First-principles data

Sc3NiAl4Si (space group P-6) by DFT-r2SCAN => average volume per atom 17.0 Å3/atom
MgPt3S4 (space group Pm-3n, no. 223), without spin polarization by DFT-r2SCAN => density ρ 8.63 g/cc, cohesive energy per atom 4.48 eV/atom, density of states at the Fermi energy 0.02 per eV per atom
Rb4CdBr6 (space group R-3c) by r2SCAN+rVV10 => density ρ 3.98 g/cc, energy above the lowest-energy combination of other phases -11 meV atom⁻¹, cohesive energy per atom 2.99 eV/atom
LiV2O4 (space group P2/m, no. 10) by r2SCAN+U => density ρ 4.46 g/cc, energy above the lowest-energy combination of other phases 126 meV atom⁻¹, density of states at the Fermi energy 0.05 per eV per atom
ThUSb4 (space group P4mm) by r2SCAN+rVV10 => net magnetization 0.00 Bohr magnetons per atom
Cr2(SO4)3 (space group R-3) by DFT-r2SCAN => average volume per atom 12.4 Å3/atom; vs experiment: volume 12.30 Å³/atom (diffraction)
Bi2Cu3S5 (space group R-3m) by DFT-r2SCAN => density ρ 6.00 g/cc, cohesive energy per atom 3.41 eV/atom, density of states at the Fermi energy 0.304 per eV per atom
SrLaV2O6 (space group I-4, no. 82) by r2SCAN+U+rVV10 => net magnetization 0.00 Bohr magnetons per atom
MoB (space group P-6m2, no. 187) by DFT-PBE => density ρ 7.76 g/cc, energy above the lowest-energy combination of other phases 572 meV atom⁻¹, cohesive energy per atom 6.22 eV/atom, density of states at the Fermi energy 0.89 per eV per atom; vs experiment: MoB (tetragonal, I41/amd): density 8.77 g/cm³ (X-ray density)
MgVN2 (space group R-3m) by DFT-r2SCAN => bulk modulus B 230 GPa
Sn5O6 (space group P21/c, no. 14) by r2SCAN+rVV10 => E_f -1.56 eV/atom
MgMnV2O6 (space group P1, no. 1) by r2SCAN+U => calculated band gap 0.84 eV